DFT results

* zinc-blende BP (F-43m), -1.2% uniaxial strain along [001]: r2SCAN lowest ω_opt(Γ) (< 0 if imaginary) 825.9 cm-1, mean κ_lat (T = 300 K) 490.8 W/m·K, lattice thermal conductivity perpendicular to the c axis at room temperature 492.9 W/m·K, c-axis lattice thermal conductivity at room temperature 486.5 W/m·K, average κ_L at room temperature (isotopically pure) 546.9 W/m·K [measured: unstrained BP (F-43m): thermal conductivity = 490 W/(m K) (295 K, time-domain thermoreflectance), thermal conductivity = 350 W/(m K) (300 K); unstrained BP (zincblende, F-43m): thermal conductivity = 4.6 W/(cm K), or 460 W/(m K)]
* Ba2AgAuO4 (C2/m), on the lattice of Sr2AgAuO4: PBEsol lowest ω_opt(Γ) (< 0 if imaginary) 27.87 cm-1, average ε_∞ 6.240, n_∞ (orientational average) 2.498
* B1 AlN, +1.2% biaxial strain in the (001) plane: PBEsol lowest ω_opt(Γ) (< 0 if imaginary) 415.5 cm-1, mean κ_lat (T = 300 K) 65.00 W/m·K, lattice thermal conductivity perpendicular to the c axis at room temperature 62.13 W/m·K, c-axis lattice thermal conductivity at room temperature 70.74 W/m·K, average κ_L at room temperature (isotopically pure) 65.05 W/m·K [measured: unstrained AlN (2H, P63mc): thermal conductivity = 2.85 W/(cm K); unstrained AlN (P63mc): thermal conductivity = 285 W/(m K) (300 K), thermal conductivity = 170 W/(m K) (packaging ceramic)]
* 4H-Ag (P63/mmc), +2.4% uniaxial strain along [11-20], other dimensions held: LDA lowest ω_opt(Γ) (< 0 if imaginary) 47.97 cm-1
* SnS2 (Fd-3m), +5.4% shear strain between [001] and [110]: r2SCAN lowest ω_opt(Γ) (< 0 if imaginary) 60.74 cm-1, average ε_∞ 6.413, n_∞ (orientational average) 2.533 [measured: unstrained SnS2 (P-3m1): electronic permittivity = 7.6 (in the basal plane, infrared reflectivity), refractive index = 2.85 (at 589 nm, middle principal value)]
* TiAs (P-6m2): LDA lowest ω_opt(Γ) (< 0 if imaginary) 266.7 cm-1
* ordered Sn0.2Ge0.4Si0.4 (Imm2): PET-OMAD-S (machine-learned potential) lowest ω_opt(Γ) (< 0 if imaginary) 48.96 cm-1
* C (Fd-3m), +2.4% biaxial strain in the (110) plane: r2SCAN lowest ω_opt(Γ) (< 0 if imaginary) 1233 cm-1, mean κ_lat (T = 300 K) 1830 W/m·K, average κ_L at room temperature (isotopically pure) 2616 W/m·K [measured: unstrained C (diamond, Fd-3m): thermal conductivity = 2000 W/(m K) (293 K)]
* Nb7Cu (P4/mmm): HSE06 lowest ω_opt(Γ) (< 0 if imaginary) 79.69 cm-1
* ordered Ta0.5Nb0.5Ru2Ni (I4/mmm): SevenNet-0 (machine-learned potential) lowest ω_opt(Γ) (< 0 if imaginary) 39.54 cm-1
* α′-Ga2S3 (Cc), -1.5% uniaxial strain along [010]: HSE06 lowest ω_opt(Γ) (< 0 if imaginary) 72.49 cm-1
* MgPb2Ge2S5 (R3m): PBEsol lowest ω_opt(Γ) (< 0 if imaginary) 15.89 cm-1
* NiAs-type TiSe (P63/mmc), +2% biaxial strain in the (11-20) plane: PET-MAD-S 1.6 (machine-learned potential) lowest ω_opt(Γ) (< 0 if imaginary) 163.7 cm-1
* Cd3SnSe4 (I-42m): r2SCAN lowest ω_opt(Γ) (< 0 if imaginary) 32.43 cm-1
* SrRu2O6 (P-31m), -1.6% biaxial strain in the (10-10) plane: PET-MAD-S 1.6 (machine-learned potential) lowest ω_opt(Γ) (< 0 if imaginary) 108.3 cm-1
* TlSbF6 (R-3m): PBEsol lowest ω_opt(Γ) (< 0 if imaginary) -31.09 cm-1, average ε_∞ 2.463, n_∞ (orientational average) 1.569, double refraction (n_e − n_o) 0.026
* K3AgBr3I (Cm): HSE06 lowest ω_opt(Γ) (< 0 if imaginary) 35.05 cm-1
* Al3P2Sb (Cm), on the lattice of Ga3P2Sb: r2SCAN lowest ω_opt(Γ) (< 0 if imaginary) 60.55 cm-1
* KTlInNbTe4 (I222): r2SCAN lowest ω_opt(Γ) (< 0 if imaginary) 21.71 cm-1
* PbSiP2 (I-42d): PBEsol lowest ω_opt(Γ) (< 0 if imaginary) 47.95 cm-1
* AgNa2YCl6 (R3): r2SCAN lowest ω_opt(Γ) (< 0 if imaginary) 50.31 cm-1, average ε_∞ 2.915, n_∞ (orientational average) 1.707, double refraction (n_e − n_o) 0.005
* Ba3Fe2PbO9 (P-3m1): PBEsol (remark: not the ground state) lowest ω_opt(Γ) (< 0 if imaginary) -200.8 cm-1
* A15 Ta3Au (Pm-3n), +1% uniaxial strain along [001], other dimensions held: MACE-MPA-0 (machine-learned potential) lowest ω_opt(Γ) (< 0 if imaginary) 52.70 cm-1
* HfSn3O8 (P-4m2), -1% uniaxial strain along [001]: PBEsol lowest ω_opt(Γ) (< 0 if imaginary) 43.01 cm-1, average ε_∞ 4.188, n_∞ (orientational average) 2.046, double refraction (n_e − n_o) 0.019
* MgHgZn2S4 (R3m), -2.4% biaxial strain in the (0001) plane: PET-MAD-S 1.6+D3(BJ) (machine-learned potential) lowest ω_opt(Γ) (< 0 if imaginary) 25.33 cm-1
* Tl3AsSe3 (R3m): r2SCAN lowest ω_opt(Γ) (< 0 if imaginary) 18.88 cm-1
* Zn4NiAu (P4/mmm), on the lattice of Pt4NiAu: PBEsol lowest ω_opt(Γ) (< 0 if imaginary) 30.42 cm-1
* W2GaP (P4mm), on the lattice of W2SiP: HSE06 lowest ω_opt(Γ) (< 0 if imaginary) 143.6 cm-1
* SrGaTlS4 (P4/nbm): HSE06 lowest ω_opt(Γ) (< 0 if imaginary) 40.09 cm-1
* Cs4BaSr3Bi4 (I-42m), -1.6% biaxial strain in the (001) plane: HSE06 lowest ω_opt(Γ) (< 0 if imaginary) 26.23 cm-1
* Nb5Cr (Cmmm): r2SCAN lowest ω_opt(Γ) (< 0 if imaginary) 124.8 cm-1
* ordered Ga0.25Al0.75P0.5Sb0.5 (P-4m2), +2% uniaxial strain along [001], other dimensions held: PBEsol lowest ω_opt(Γ) (< 0 if imaginary) 51.94 cm-1